First-principles data

compound & symmetry & system & functional & result & measured \\
\hline
SnBiSe$_3$ & #148 & -1.6% biaxial strain in the (0001) plane & HSE06+D3 & a-axis lattice constant 6.911 Å; cell length c 21.30 Å; mass per unit volume 6.383 g/cc; nearest-neighbor distance averaged over all atoms 2.618 Å; minimum distance from Bi to its nearest neighbors 2.939 Å; first-shell Bi bond distance (max.) 2.989 Å & - \\
ordered MgNi$_5$As$_{1.5}$P$_{0.5}$ & #5 & - & r2SCAN & a-axis lattice constant 7.449 Å; lattice parameter b 8.961 Å; cell length c 7.007 Å; mass per unit volume 7.174 g/cc; nearest-neighbor distance averaged over all atoms 2.298 Å; β (conventional cell) 118.1 degrees & - \\
Pb$_2$Cd$_2$SnSe$_5$ & #2 & - & r2SCAN & a-axis lattice constant 7.310 Å; lattice parameter b 8.392 Å; cell length c 9.451 Å; mass per unit volume 7.239 g/cc; nearest-neighbor distance averaged over all atoms 2.888 Å; minimum distance from Sn to its nearest neighbors 2.904 Å & - \\
Zr4HfSiN2 & P-6m2 & +1.2% biaxial strain in the (0001) plane & r2SCAN & a-axis lattice constant 3.289 Å; cell length c 14.46 Å; mass per unit volume 7.350 g/cc; nearest-neighbor distance averaged over all atoms 2.470 Å; minimum distance from N to its nearest neighbors 2.286 Å; first-shell N bond distance (max.) 2.294 Å & - \\
MnP-type IrSi & Pnma & +0.5% biaxial strain in the (001) plane & r2SCAN & a-axis lattice constant 5.573 Å; lattice parameter b 3.285 Å; cell length c 6.236 Å; mass per unit volume 12.82 g/cc; nearest-neighbor distance averaged over all atoms 2.410 Å; minimum distance from Ir to its nearest neighbors 2.410 Å & IrSi (Pnma): a = 5.558, b = 3.211, c = 6.273 Å (diffraction, on the paper's own axes); unstrained IrSi (Pnma): density 13.1 g/cm³ \\
SnGe$_2$SeTe$_2$ & #8 & +1.5% uniaxial strain along [010] & r2SCAN & a-axis lattice constant 18.65 Å; lattice parameter b 4.266 Å; cell length c 4.346 Å; mass per unit volume 5.813 g/cc; nearest-neighbor distance averaged over all atoms 2.744 Å; minimum distance from Ge to its nearest neighbors 2.613 Å & - \\
hafnon (hafnium silicate) & - & +1% uniaxial strain along [001] & HSE06 & a-axis lattice constant 6.540 Å; cell length c 6.006 Å; mass per unit volume 6.996 g/cc; nearest-neighbor distance averaged over all atoms 1.704 Å; first-shell Hf bond distance (max.) 2.266 Å; mean transverse strain ε$_{trans}$ -0.299 % & unstrained HfSiO4 (hafnon, I41/amd): a = 6.573, c = 5.964 Å; unstrained HfSiO4 (tetragonal, I41/amd): density 7 g/cm³ (298 K) \\
SnVF$_5$ & #71 & spins ferromagnetic & r2SCAN & a-axis lattice constant 3.911 Å; lattice parameter b 6.899 Å; cell length c 8.439 Å; mass per unit volume 3.861 g/cc; nearest-neighbor distance averaged over all atoms 1.991 Å & - \\
K$_2$CdSiTe$_4$ & #42 & +1.5% biaxial strain in the (010) plane & HSE06 & a-axis lattice constant 12.42 Å; lattice parameter b 12.23 Å; cell length c 21.84 Å; mass per unit volume 4.380 g/cc; nearest-neighbor distance averaged over all atoms 2.866 Å; minimum distance from K to its nearest neighbors 3.563 Å & - \\
ordered Cd$_{0.5}$Zn$_{0.5}$S & #156 & - & PBEsol & a-axis lattice constant 3.940 Å; cell length c 19.61 Å; mass per unit volume 4.571 g/cc; nearest-neighbor distance averaged over all atoms 2.386 Å & - \\
indium(I) bromide & #63 & -3% biaxial strain in the (010) plane & PBEsol & a-axis lattice constant 4.333 Å; lattice parameter b 12.33 Å; cell length c 4.345 Å; mass per unit volume 5.571 g/cc; nearest-neighbor distance averaged over all atoms 3.026 Å; minimum distance from Br to its nearest neighbors 3.026 Å & InBr (Cmcm): a = 4.46, b = 12.39, c = 4.73 Å (diffraction, on the paper's own axes); unstrained InBr (Cmcm): density 4.98 g/cm³ \\
In$_2$CO & #166 & +1.6% biaxial strain in the (0001) plane & r2SCAN & a-axis lattice constant 3.533 Å; cell length c 33.67 Å; mass per unit volume 7.055 g/cc; nearest-neighbor distance averaged over all atoms 2.249 Å; minimum distance from In to its nearest neighbors 2.173 Å; first-shell In bond distance (max.) 2.521 Å & - \\